Zr3Ga5 (Cmcm)
functional: DFT (r2SCAN)
shear modulus G: 60 GPa
tensile modulus: 155 GPa

PdSO3 (C2/m)
functional: r²SCAN+rVV10
crystallographic density Dx: 4.40 g/cm3
decomposition energy (negative if stable): 181 meV atom⁻¹
energy of cohesion: 4.07 eV/atom

wadsleyite (Mg2SiO4), Al interstitial
functional: DFT (r2SCAN)
Al-induced change in net cell magnetic moment (one atom added): 0.00 μ_B

chalcostibite CuSbS2 (Pnma)
functional: r²SCAN+D4
bulk elastic modulus: 54 GPa
lab value: bulk modulus = 49 GPa (single crystal, synchrotron single-crystal XRD in neon)

SrNb4O6 (P4/mmm)
functional: DFT (PBEsol)
magnetization M: 0.00 μB/atom

Nb4VSe8 (P63/mmc)
functional: DFT (r2SCAN)
crystallographic density Dx: 6.49 g/cm3
decomposition energy (negative if stable): -10 meV atom⁻¹
energy of cohesion: 4.99 eV/atom
density of states at the Fermi energy: 0.40 per eV per atom

BaCa2Sn2O7 (Cmc21)
functional: DFT (r2SCAN)
calculated E_gap: 2.73 eV

Pr(CN2)F (Cmcm), atoms: as cut
functional: G₀W₀@r²SCAN
remark: 4f levels left out
one-shot GW band gap: 5.14 eV

Sr2ZnMoO6 (P21/c)
functional: DFT (r2SCAN)
magnetization M: 0.00 μB/atom

AgHg2BS4 (Pmn21)
functional: r²SCAN+rVV10
magnetization M: 0.00 μB/atom

Sc5SiSe4 (I4/m)
functional: r²SCAN+rVV10
calculated E_gap: 0.00 eV

ZrBe2(11-22) surface (P6/mmm)
functional: r²SCAN+rVV10
surface energy per unit area: 2.25 J m⁻²

Sb4P3O16Se (Cm)
functional: vdW-DF-cx
formation energy: -1.63 eV/atom

Mg4O(AsO4)2 (P21/c)
functional: DD-r²SCANH with spin-orbit coupling
lowest direct band-to-band transition energy minus band gap in DD-r2SCANH: 0.00 eV

Ta7NbW4 (Immm), slab: large
functional: RPBE
remark: −2.41 eV on another face
nitrogen adsorption energy calculated with the RPBE functional: -2.10 eV

ScTiAs (P4/nmm)
functional: DFT (PBEsol)
bulk elastic modulus: 118 GPa

Nd2CoGe2 (C2/m)
functional: DFT (r2SCAN)
atomic volume: 21.8 Å3/atom

ZnSc3N2 (P63/mmc)
functional: DFT (r2SCAN)
crystallographic density Dx: 4.42 g/cm3
decomposition energy (negative if stable): 97 meV atom⁻¹
energy of cohesion: 5.35 eV/atom
density of states at the Fermi energy: 0.50 per eV per atom

Sr7Mg16NiO24 (P1)
functional: PBE0
calculated E_gap: 4.22 eV

Ag4Zn3Al2 (P-1), Cl interstitial
functional: DFT (r2SCAN)
remark: with the framework broken
binding energy of an extra chlorine atom to the host lattice: -1.61 eV

Heusler Co2FeSn (Fm-3m)
functional: DFT (r2SCAN)
formation energy: -0.05 eV/atom

AgTaO3 (R-3c), interstitial Fe
functional: DFT (r2SCAN)
change in cell volume induced by one extra iron atom: 13.5 Å³

SrAl2S4 (Fddd), Mn on Al's site
functional: the study of a defect in HSE06 (with r²SCAN's lattice and size correction)
HSE06 donor charge transition level below the conduction band minimum: 4.17 eV
HSE06 defect acceptor level above the VBM: 1.39 eV
deepest defect energy level above the VBM or below the CBM, whichever is closer (DFT-HSE06): 1.39 eV

Cu2SnSe2S(3 1 0) surface (Cmc21)
functional: DFT (r2SCAN)
work function φ: 5.18 eV

YPd3S4(1 1 0) surface (Pm-3n)
functional: r²SCAN+rVV10
surface energy per unit area: 1.09 J m⁻²

BaZnO2 (P3121)
functional: HSE06 with spin-orbit coupling where it matters, over all directions
effective mass of electrons: 0.40 m0

AgSn2As3(0 2 1) surface (Cc)
functional: RPBE
surface energy per unit area: 0.27 J m⁻²

TbMn2Si2 (I4/mmm)
functional: DFT (r2SCAN)
atomic volume: 16.6 Å3/atom

CrTaO4 (I41md)
functional: r²SCAN+U
crystallographic density Dx: 7.54 g/cm3
decomposition energy (negative if stable): -21 meV atom⁻¹

PdSnSe(2 0 1) surface (P213)
functional: r²SCAN+rVV10
surface energy per unit area: 1.07 J m⁻²

Hf4C3N(01-18) surface (R-3m)
functional: learned potential, on a structure that it relaxed and DFT didn't
MLIP adsorption energy of H (MLIP-relaxed structure, no DFT relaxation): -0.22 eV

As2Te2S (R-3m)
functional: r²SCAN+D4
calculated E_gap: 0.79 eV